Calculated properties

compound; space group; system; expt.; functional; remark; result
GaAlNSb; Pmm2, orthorhombic; -; -; LDA; -; "density of states within about 0.2 eV of the Fermi level 0.333 states/eV per atom; mean Fermi velocity 7.341 10⁵ m/s"
Pb2TiHfO6; Amm2, orthorhombic; -; -; optB86b-vdW; doubtful: it includes the strain energy of another functional's geometry; formation energy -2.68 eV/atom
Bi2OTe2; P4/nmm, tetragonal; -; -; PBE; -; calculated band gap 0.48 eV
SnGeSSe3; P3m1, trigonal; -; -; r2SCAN+D3(BJ); -; calculated smallest direct gap 0.794 eV
CoNiO2; P2/m, monoclinic; ε_biax = +2.4% in the (100) plane, all other strains zero; -; PBE; -; "largest spin moment on one atom 2.434 μB; energy relative to the unstrained cell 12.06 meV/atom; mean in-plane stress, positive in tension 8.498 GPa"
ThRh2; P63/mmc, hexagonal; under 6 GPa; ThRh2 (P63/mmc) at ambient pressure: volume 18.09 Å³/atom (diffraction); r²SCAN; -; volume 18.3 Å³/atom
BiTaC2; P3m1, trigonal; in the unit cell of BiVC2; -; r2SCAN+rVV10; -; density of states within about 0.2 eV of the Fermi level 0.338 states/eV per atom
YC2; I4/mmm, tetragonal; -; YC2 (tetragonal, I4/mmm): formation enthalpy -0.3904 eV/atom (298 K); MACE-MPA-0 (machine-learned potential); -; formation energy 1.50 eV/atom
LiAuF6; R-3, rhombohedral; -; -; r²SCAN; -; volume 12.1 Å³/atom
Au9In2Sn; P-3m1, trigonal; -; -; SCAN; -; density of states within about 0.4 eV of the Fermi level 0.315 states/eV per atom
ScGaO3; P63/mmc, hexagonal; -1% uniaxial strain parallel to [0001]; -; PBEsol; -; mean transverse strain 0.325 %
MgFeO2; Pmmm, orthorhombic; +0.5% (001) biaxial strain; -; r²SCAN; doubtful: the run may have ended in a false, metastable or unconverged electronic or spin state; calculated band gap 0.00 eV
ordered Sc0.5In0.5N; R-3m, rhombohedral; -; -; PBEsol; -; volume 12.0 Å³/atom
IrPd2NiGe2; P-4m2, tetragonal; -; -; LDA; -; calculated band gap 0.00 eV
Sr2CrN3; P-1; at 12 GPa; Sr2CrN3 (P-1) at ambient pressure: volume 15.60 Å³/atom (173 K, diffraction); MS2; -; volume 14.1 Å³/atom
WMoAs2I2; P-6m2, hexagonal; in the unit cell of WMoP2I2; -; rev-vdW-DF2; -; "mean distance to the nearest neighbour 2.659 Å; mean distance from the As site to its 3 nearest neighbours 2.532 Å"